{"formula": "monoclinic O2Si", "sg": "P21, no. 4", "xc": "r2SCAN", "volume [Å³ per atom]": 13, "lab value": "O2Si (P3221): volume = 13.03 Å³/atom (diffraction)"}
{"formula": "hexagonal MnNb3S6", "sg": "P6322, no. 182", "xc": "r2SCAN", "contrast of the reflectance between polarisations at 633 nm [points]": 12, "mean ε2 of the transitions between bands from 800 to 2500 nm": 1.6, "mean absorption of a small sphere in water from 700 to 1350 nm [μm² per μm³]": 1.4, "mean absorption of a small sphere in water from 400 to 700 nm [μm² per μm³]": 8.2}
{"formula": "trigonal Au3CsS2", "sg": "P-3m1, no. 164", "case": "temperature: 300", "xc": "r2SCAN", "lattice thermal conductivity in its best direction at 300 K by the Boltzmann equation in r2SCAN [W/(m K)]": 0.47, "mean lattice thermal conductivity with one isotope of each element at 300 K by the Boltzmann equation in r2SCAN [W/(m K)]": 0.39, "share of the heat-carrying phonons' scattering that is by four-phonon collisions at 300 K by the Boltzmann equation in r2SCAN [%]": 40.0, "free path beyond which half of the heat is carried at 300 K by the Boltzmann equation in r2SCAN [nm]": 3.0, "lattice thermal conductivity along a at 300 K by the Boltzmann equation in r2SCAN [W/(m K)]": 0.47, "lattice thermal conductivity along b at 300 K by the Boltzmann equation in r2SCAN [W/(m K)]": 0.47}
{"formula": "monoclinic Hf2N3Nb3O9Ti", "sg": "P21, no. 4", "xc": "HSE06", "energy of formation [eV per atom]": -2.6}
{"formula": "triclinic HgIn2SeTe3", "sg": "P1, no. 1", "xc": "r2SCAN+rVV10", "calculated Kane energy of the transition across the least direct gap [eV]": 6.65, "calculated height of the onset of absorption above the band gap [eV]": 0.10}
{"formula": "Sr3PbSeS3", "sg": "P4/mmm", "xc": "r2SCAN+rVV10", "energy of formation [eV per atom]": -2.0}
{"formula": "monoclinic CsP2ScSe6", "sg": "Cm, no. 8", "xc": "r2SCAN+rVV10", "density [g/cm³]": 3.58, "cohesive energy [eV/atom]": 3.66}
{"formula": "Ba2TiMoO6", "sg": "Fm-3m", "xc": "r2SCAN", "net moment [μB per atom]": 0.0}